First-principles data

* zirconium molybdenum titanium silicide (Zr₂MoTiSi₄) [#6]: MACE-MPA-0 (machine-learned potential) bulk modulus B0 155 GPa
* stannite ZnAg₂SnTe₄: MACE-MPA-0 (machine-learned potential) bulk modulus B0 35 GPa
* Ta-W-Al compound TaWAl [#42]: MACE-MPA-0 (machine-learned potential) bulk modulus B0 191 GPa
* In2Al2AsSb3 [P-4m2]: HSE06 hybrid DFT bulk modulus B0 53 GPa
* In₄Sb₃As [#221]: PET-OMAD-S (machine-learned potential) bulk modulus B0 55 GPa
* Ta-Ni-Cu-Al compound TaNiCuAl [#216]: WC bulk modulus B0 195 GPa
* Nb-Mo compound NbMo₅ [#65]: HSE03 bulk modulus B0 269 GPa
* wurtzite BAs [#186]: DFT (PBEsol) bulk modulus B0 141 GPa [observed: BAs (zinc blende, F-43m): bulk modulus = 148 GPa]
* Sc-Cu-Sn compound Sc₂CuSn [#123]: DFT (PBEsol) bulk modulus B0 86 GPa
* In₃Al₃P₅As [#8]: DFT (PBEsol) bulk modulus B0 74 GPa
* KGeAs [#160]: PET-OMat-S (machine-learned potential) bulk modulus B0 29 GPa
* Ni-Au-Ag compound Ni₂AuAg₃ [#123]: EAM (force field) bulk modulus B0 135 GPa